{"compound": "ScGe2SbTe5", "space_group": "P3m1, trigonal", "method": "WC", "calculated band gap [eV]": 0.4}
{"compound": "orthorhombic ScLaO3", "space_group": "Pnma, orthorhombic", "system": "+4.5% [100] uniaxial strain", "experiment": "unstrained ScLaO3 (Pnma): band gap = 6.0 eV (onset of optical conductivity)", "method": "HSE06", "calculated band gap [eV]": 5.7}
{"compound": "Al2PtCo", "space_group": "P4/mmm, tetragonal", "method": "revTPSS", "calculated band gap [eV]": 0.0}
{"compound": "Ge2SiC", "space_group": "Pmm2, orthorhombic", "method": "RPBE", "calculated band gap [eV]": 0.0}
{"compound": "arsenopyrite FeAsS", "system": "-3% (100) biaxial strain", "experiment": "unstrained FeAsS (P21/c): band gap = 0.78 eV", "method": "PBE", "remark": "doubtful", "calculated band gap [eV]": 0.7}
{"compound": "MoCrN2", "space_group": "P-3m1, trigonal", "system": "(0001)-plane biaxial strain: +2%, cell clamped out of plane", "method": "PW91", "calculated band gap [eV]": 0.0}
{"compound": "PdNi2GeSi2", "space_group": "P4mm", "system": "at 4 GPa", "method": "r²SCAN", "calculated band gap [eV]": 0.0}
{"compound": "NiAlRu2", "space_group": "P2/m, monoclinic", "system": "under 5 GPa pressure", "method": "PBE", "calculated band gap [eV]": 0.0}
{"compound": "TiGeO4", "space_group": "Cmmm, orthorhombic", "system": "+1% (010) biaxial strain", "method": "GW (G₀W₀@PBE)", "calculated band gap [eV]": 2.8}
{"compound": "Re2Sn2S7Se", "space_group": "P3m1, trigonal", "method": "optB88-vdW", "calculated band gap [eV]": 0.0}
{"compound": "Re3Te2Se2Br", "system": "free-standing 2D crystal, in-plane strain: +0.5%, biaxial", "method": "PBE", "calculated band gap [eV]": 0.9}
{"compound": "BSb", "space_group": "F-43m, cubic", "method": "HSE06@PBE", "calculated band gap [eV]": 1.2}